triclinic V9Se8 (P1, #1) was studied in OFR2, where its DOS near EF (about ±0.4 eV) equals 0.646 states/eV per atom.

rhombohedral MoTiSi6C8 (R3m, #160) (at 20 GPa) was studied in DFT-r2SCAN, where its unit-cell edge length a equals 3.027 Å, its lattice constant c equals 61.40 Å, its mass density equals 4.176 g/cm3, its nearest-neighbor distance averaged over all atoms equals 1.857 Å, its shortest bond length from Ti to its first coordination sphere equals 1.934 Å and its longest center-to-vertex distance in the Ti coordination polyhedron equals 2.040 Å.

Within DFT-PBEsol, rhombohedral ZnGaInO4 (R3m, #160) is found to have an E_f of -1.7 eV per atom.

Within DFT-HSE06, trigonal ZrYSbO6 (P-31m, #162) is found to have a mass density of 5.459 g/cm3, a nearest-neighbor distance averaged over all atoms of 2.057 Å, a unit-cell edge length a of 5.346 Å and a lattice constant c of 9.779 Å.

orthorhombic BiScO4 (Cmmm, #65) (at 6 GPa) was studied in GLLB-SC, where its calculated minimum direct band gap equals 2.414 eV.

chalcopyrite CdGeP2 (I-42d) was studied in WC, where its calculated minimum direct band gap equals 0.723 eV. As measured, it has a band gap of 1.72 eV (chalcopyrite, 298 K, direct).

rhombohedral Nb5C4N (R-3m, #166) was studied in r²SCAN+SOC, where its DOS near EF (about ±0.2 eV) equals 0.372 states/eV per atom.

rhombohedral TiSiC2 (R3m, #160) was studied in rev-vdW-DF2, where its E_f equals 0.3 eV per atom.

Within DFT (LDA), zinc-blende CdS (F-43m, #216) (+1% uniaxial strain along [110]) is found to have an average volume per atom of 24 Å³/atom. Experimentally, unstrained CdS (F-43m) has a volume of 24.81 Å³/atom (diffraction).

cubic GaCo2Ti (Fm-3m, #225) was studied in AM05, where its C12 equals 167.0 GPa, its C44 equals 126.6 GPa, its maximum spin magnetic moment on a single atom equals 0.514 μ_B, its Poisson's ratio νH in the Hill approximation equals 0.309, its longitudinal wave velocity of the polycrystalline aggregate equals 6.204 km/s and its vt (polycrystal) equals 3.260 km/s.

tetragonal Mn8CrVHf6 (I4/mmm, #139) was studied in DFT-PBEsol (remark: doubtful), where its vt (polycrystal) equals 2.405 km/s and its θD from elastic constants equals 331.5 K.

Within DFT (LDA), trigonal CrSnInF6 (P3, #143) is found to have a me* of 1.22 mₑ.